DFT results

With DFT-LDA, we obtain for LiCo4Au2Cd [Pmmm] a ΔE_f of 0.32 eV per atom.
With rev-vdW-DF2, we obtain for Fe2PCl [P4mm] (-1% uniaxial strain along [110]) a density of electronic states g(E) within roughly 0.2 eV on either side of the Fermi level of 0.651 states/eV per atom, a ⟨v_F⟩ of 2.356 10⁵ m/s, a spin polarization near E_F of -23.25 %, a maximum site-projected spin moment of 2.072 μB, an E(ε) − E(0) of 0.946 meV atom⁻¹ and a uniaxial normal stress (compression negative) of -1.759 GPa.
Calculations on Ni₅Ge₃ [C2/c] (pressurized to 5 GPa) with PW91 yield a density of electronic states g(E) within roughly 0.4 eV on either side of the Fermi level of 0.553 states/eV per atom.
Calculations on NiPtCo [P3m1] with r2SCAN meta-GGA yield a net magnetization of 0.98 μ_B/atom.
With r2SCAN+rVV10, we obtain for Hg₅S₃Se₂ [Cm] a theoretical bandgap energy of 0.00 eV.
Calculations on Zn₃SeTe₂ [C222₁] with Stillinger-Weber (force field) yield a B_0 of 69 GPa.
Calculations on MoWV₂S₈ [Pmm2] (+1.5% equibiaxial strain in (010)) with PBE+D3(BJ) yield a mean atomic volume of 17.2 Å3/atom.
Calculations on Sn₂GePb₅ [Pmm2] (+1% equibiaxial strain in (001)) with MACE-MPA-0 (machine-learned potential) yield a mean atomic volume of 38.3 Å3/atom.
With HSE06@PBE, we obtain for BaCaHf2O6 [P4/mmm] (at 10 GPa) a theoretical minimum direct band gap of 5.777 eV.
Calculations on AlInCu₂O₄ [P2/m] with r2SCAN+rVV10 yield a theoretical minimum direct band gap of 1.327 eV.
Calculations on a sheet of GaHO2 (on the lattice of AuHO2) with PW91 yield a theoretical minimum direct band gap of 2.511 eV.
With DFT (PBEsol), we obtain for Zn₅PbS₆ [P3m1] a hole eff. mass (directional harmonic avg.) of 0.535 m_0.
With GFN1-xTB (tight binding), we obtain for HfSi₅N₈ [I-4] (at the lattice parameters of GeSi₅N₈) a theoretical minimum direct band gap of 2.112 eV.
Calculations on Sr2PdTeO6 [I4/m] (on the lattice of Sr2NiTeO6) with MS2 yield a density of electronic states g(E) within roughly 0.2 eV on either side of the Fermi level of 0.187 states/eV per atom.
Calculations on NiRuSi₄ [R-3m] with PET-OMat-S (machine-learned potential) yield a C44 of 36.75 GPa, a Poisson's ratio (Hill) of 0.401, a polycrystalline longitudinal elastic wave velocity v_l of 6.061 km s⁻¹, a transverse wave speed c_T in a polycrystalline solid of 2.466 km s⁻¹ and a Debye temperature Θ_D from the average sound velocity of 342.2 K.
With AM05, we obtain for 2H-SiC (-1.2% equibiaxial strain in (10-10)) a frequency of the lowest Γ-point optical mode (negative values denote imaginary frequencies) of 249.6 cm-1.
With r2SCAN meta-GGA, we obtain for AgNiCo₂ [Pmm2] a net magnetization of 1.10 μ_B/atom.
With r2SCAN meta-GGA, we obtain for RuNi [Pm-3m] (pressurized to 1.5 GPa) a theoretical bandgap energy of 0.00 eV.
Calculations on Ti₃C₂Si MAX phase (+1.6% equibiaxial strain in (0001)) with DFT-LDA yield a density of electronic states g(E) within roughly 0.4 eV on either side of the Fermi level of 0.296 states/eV per atom, an E(ε) − E(0) of 7.777 meV atom⁻¹ and a mean in-plane stress (negative in compression) of 6.724 GPa.
With GFN1-xTB (tight binding), we obtain for TiO₂ [P3₂21] (ε_biax = +1.6% in the (0001) plane, all other strains zero) an E(ε) − E(0) of 3.220 meV atom⁻¹ and a mean in-plane stress (negative in compression) of 1.856 GPa.
With DFT (PBEsol), we obtain for AgIn3 [I4/mmm] (+2% biaxial strain in the (001) plane, other dimensions held) a density of electronic states g(E) within roughly 0.2 eV on either side of the Fermi level of 0.416 states/eV per atom, a ⟨v_F⟩ of 12.60 10⁵ m/s, an E(ε) − E(0) of 5.695 meV atom⁻¹ and a mean in-plane stress (negative in compression) of 2.382 GPa.
Calculations on CuPt₃ [Pmmm] (under uniaxial strain of -2.4% in the [001] direction) with MEAM (force field) yield an E(ε) − E(0) of 4.311 meV atom⁻¹ and a uniaxial normal stress (compression negative) of -4.240 GPa.
With DFT (PBE), we obtain for In₄O₄SeTe [C2/m] an average In-site bond length (4 nearest neighbors) of 2.231 angstrom.
Calculations on HfLaNO₂ [I2₁2₁2₁] with DFT (PBEsol) yield a theoretical bandgap energy of 2.39 eV. When HfLaNO2 (Pnma) is measured, the band gap is 3.35 eV.